DFT results

AuSrSb in No. 194 by r²SCAN+rVV10 -> volume 27.7 Å³/atom [experimental value: volume 27.40 Å³/atom (diffraction)]
TlAcGe in No. 74 by DFT (r2SCAN) -> magnetic moment 0.00 μB/atom